First-principles data

At the PET-MAD-S 1.6 (machine-learned potential) level, GeMg<sub>2</sub>Sn (I4/mmm) shows a volume of 21 Å³ per atom.

At the PBEsol level, GeLaPt (P6<sub>3</sub>/mmc) shows a volume of 22 Å³ per atom.

At the r2SCAN level, Li2LaAlO4 (I-42m) (+2.4% biaxial strain in the (110) plane) shows a volume of 12 Å³ per atom.

At the HSE06 level, AuHfSc<sub>2</sub> (P4/mmm) shows a volume of 22 Å³ per atom.

At the HSE06 level, Mg<sub>3</sub>S<sub>2</sub>Se<sub>4</sub>Zn<sub>3</sub> (Cm) shows a volume of 24 Å³ per atom.

At the r²SCAN+rVV10 level, NbPt<sub>2</sub>Zn (P4/mmm) shows a volume of 15 Å³ per atom.

According to LDA, AlMoRh<sub>2</sub> (P4/mmm) has a volume of 13 Å³ per atom.

At the r²SCAN+D3(BJ) level, BaHfP2O8 (P-3m1) shows a volume of 15 Å³ per atom.

According to PBEsol, GePb<sub>2</sub>Si<sub>7</sub> (R3m) has a volume of 24 Å³ per atom.

According to r2SCAN, CLiNiRh<sub>2</sub> (P4/mmm) has a volume of 12 Å³ per atom.

At the r2SCAN level, HgPd<sub>10</sub>Zn (C2/m) shows a volume of 15 Å³ per atom.

At the PBEsol level, Ca<sub>3</sub>O<sub>4</sub>Zn (Cmmm) shows a volume of 13 Å³ per atom.

According to rVV10, HSbS2 (C2/m) (+2.4% biaxial strain in the (010) plane) has a volume of 23 Å³ per atom.

According to PBEsol, AlGa<sub>2</sub>P<sub>3</sub> (I-4m2) (under 4.5 GPa) has a volume of 19 Å³ per atom.

According to PBEsol, BiKSSe (Cm) has a volume of 31 Å³ per atom.

At the r2SCAN level, ZrTi3N2 (Imma) (at 8 GPa) shows a volume of 13 Å³ per atom.

According to AM05, Al<sub>3</sub>NP<sub>2</sub> (Imm2) has a volume of 16 Å³ per atom.

When LiMgO4V (Cmcm) is measured, the volume is 10.80 Å³/atom (293 K, diffraction). According to PET-MAD-S 1.6 (machine-learned potential), LiMgO<sub>4</sub>V (Cmcm) has a volume of 11 Å³ per atom.

At the HSE06 level, RbMg4P2As (P4/mmm) (+1.2% uniaxial strain along [100]) shows a volume of 25 Å³ per atom.

Experiment gives CaO3Ti (Pnma) a volume of 11.17 Å³/atom (298 K, diffraction). According to MACE-MPA-0 (machine-learned potential), CaO<sub>3</sub>Ti (R-3) has a volume of 12 Å³ per atom.

At the PET-OMat-S (machine-learned potential) level, Pb<sub>4</sub>SSe<sub>2</sub>Te (P2/m) (-0.8% biaxial strain parallel to (001)) shows a volume of 30 Å³ per atom.

At the PBEsol level, ScAsO4 (P2/c) shows a volume of 10 Å³ per atom.

At the PBEsol level, AlHg<sub>3</sub>La (I4mm) shows a volume of 23 Å³ per atom.

According to rVV10, Ga2In2Te5Se (Cm) has a volume of 32 Å³ per atom.

According to r2SCAN, C<sub>3</sub>Ca<sub>3</sub>Se (Cmmm) has a volume of 21 Å³ per atom.

At the r2SCAN level, NNi<sub>3</sub>Pt (Pm-3m) shows a volume of 11 Å³ per atom.

At the PET-OMat-S (machine-learned potential) level, Cd<sub>3</sub>Mg<sub>2</sub>S<sub>5</sub> (R3m) (under 0.5 GPa) shows a volume of 25 Å³ per atom.

According to SevenNet-l3i5 (machine-learned potential), Mn<sub>6</sub>Mo<sub>2</sub>W (Fmmm) has a volume of 13 Å³ per atom.

At the PBEsol+D3(BJ) level, Ga<sub>2</sub>In<sub>2</sub>N<sub>3</sub>Sb (Amm2) shows a volume of 17 Å³ per atom.

At the r2SCAN level, Cs2TeCl4I2 (I4/mmm) shows a volume of 38 Å³ per atom.

At the r2SCAN level, Hg<sub>2</sub>S<sub>2</sub>Se<sub>2</sub>Ti (Fmm2) shows a volume of 27 Å³ per atom.

At the HSE06 level, AlInO<sub>8</sub>W<sub>2</sub> (Cm) shows a volume of 11 Å³ per atom.